DFT results

C14H24Pb2 (C2/m); rVV10; calculated band gap: 3.80 eV
Y2C3 (I-43d); PBEsol+SOC; calculated band gap: 0.00 eV; vs measured: band gap = 0 eV (Pu2C3 type, a metal, no gap)
TiSiP (No. 129); PBEsol; calculated band gap: 0.00 eV
Co (No. 223); HSE06; calculated band gap: 0.00 eV; vs measured: Co (P63/mmc): band gap = 0 eV (a metal, no gap)
Ni<sub>3</sub>Hf<sub>3</sub>Ge<sub>2</sub>Si (No. 189), biaxially strained by +2.4% in the (10-10) plane; PBEsol; calculated band gap: 0.00 eV
NiTa<sub>3</sub>W<sub>2</sub> (No. 8); HISS; calculated band gap: 0.00 eV
FeCaSrH<sub>6</sub> (No. 216); HSE06; calculated band gap: 3.88 eV
WSnO4 (Pnna), +3% shear strain between [001] and [100]; HSEsol; calculated band gap: 2.16 eV; vs measured: unstrained WSnO4 (α, orthorhombic, Pnna): band gap = 1.7 eV
CaRuPb2O6 (R-3); PBEsol; calculated band gap: 0.00 eV
HfFePd6 (P4/mmm); HSE06; calculated band gap: 0.00 eV
HgAgCuSiSe<sub>2</sub>Te<sub>2</sub> (No. 5); HSE06; calculated band gap: 0.82 eV
AuRh7 (Fm-3m), +2.4% uniaxial strain along [110], other dimensions held; HSE06; calculated band gap: 0.00 eV
Pd<sub>3</sub>Mn<sub>3</sub>Fe (No. 1); r2SCAN; calculated band gap: 0.00 eV
HSF (No. 19); r2SCAN+D3(BJ) (remark: doubtful: it relaxed to a cell whose proportions differ from the given one's by over 8%); calculated band gap: 2.49 eV
AlGa<sub>4</sub>CuTe<sub>8</sub> (No. 111), -3% [001] uniaxial strain; HSE06; calculated band gap: 1.04 eV
Ga<sub>4</sub>Cu<sub>4</sub>La<sub>3</sub> (No. 217); WC; calculated band gap: 0.00 eV
Ni<sub>2</sub>Ru<sub>3</sub>Mo<sub>5</sub> (No. 8), at a pressure of 5 GPa; HSE06; calculated band gap: 0.00 eV
Co3Ni (I4/mmm), +2% uniaxial strain along [110], other dimensions held; PBEsol; calculated band gap: 0.00 eV
KCs<sub>2</sub>AsF<sub>6</sub> (No. 225); N12-SX; calculated band gap: 6.11 eV
GaCuBeSe<sub>3</sub> (No. 9); HSE06; calculated band gap: 2.11 eV
C<sub>7</sub>H<sub>9</sub>N (No. 15); PBEsol+D3; calculated band gap: 3.52 eV
Pt<sub>2</sub>SnHfS<sub>8</sub> (No. 12), C2/m-ordered, unlike-pair fraction 67%; HSE06; calculated band gap: 1.46 eV
Al<sub>3</sub>BP<sub>3</sub>Sb (No. 38); LAK; calculated band gap: 1.43 eV
Ga<sub>3</sub>AlAu<sub>4</sub>Zr<sub>4</sub> (No. 215); LDA+SOC; calculated band gap: 0.45 eV
Cd<sub>3</sub>PbS<sub>4</sub> (No. 6), biaxially strained by +1.5% in the (001) plane; PBEsol; calculated band gap: 0.89 eV
hexagonal close-packed Ar; HSE06+D3; calculated band gap: 10.20 eV; vs measured: Ar (solid): band gap = 14.2 eV (between occupied and unoccupied single-particle bands)
IrRu<sub>5</sub> (No. 38), in the unit cell of Fe<sub>5</sub>Ir; PBEsol; calculated band gap: 0.00 eV
NaBaTiBiO6 (No. 216); HSE06 (remark: doubtful: two programs disagree under PBEsol); calculated band gap: 2.34 eV
HgSrBaGe (No. 216); r2SCAN (remark: doubtful: the gap is so narrow that the bands may be crossed or inverted); calculated band gap: 0.09 eV
C<sub>20</sub>H<sub>8</sub>S<sub>2</sub> (No. 14); HSE06+D3; calculated band gap: 2.67 eV
Zn<sub>2</sub>Si<sub>2</sub>P<sub>3</sub>Sb (No. 5); M05; calculated band gap: 2.43 eV
WHfO<sub>4</sub> (No. 129), biaxially strained by +1% in the (001) plane; PBEsol; calculated band gap: 0.00 eV